Simulation summary

GeSc₂Te₄ in I-4m2, (100)-oriented surface, 5.9 Å thick film by DFT (PBEsol) => ionization energy 5.12 eV
CGe₂O₂ in I-4m2, 2D sheet, 1 layer thick by PBE0@PBE => ionization energy 8.76 eV
BN in F-43m, (110) surface, 6.4 Å film by PBE0@PBE => ionization energy 7.92 eV
AlCu₂InO₄ in P-3m1, (11-20)-oriented surface, 4.7 Å thick film by HSE06 hybrid DFT => ionization energy 5.20 eV
tungstenite (S₂W) in P6₃/mmc, 2D sheet, 2-layer slab by HSE06@PBE => ionization energy 5.56 eV; vs measured: S2W (R3m): ionisation energy = 5.74 eV (film, 1 layer)
Ga₃In₂P₅ in R3m, (11-20)-oriented surface, 5.9 Å thick film by rSCAN => ionization energy 5.59 eV
ClI₂Na₃ in P-3m1, (11-20)-oriented surface, 6.6 Å thick film by DFT (PBE) => ionization energy 5.55 eV
PbSe₅Sn₄ in I4/mmm, (100)-oriented surface, 8.5 Å thick film by HSE03 => ionization energy 4.71 eV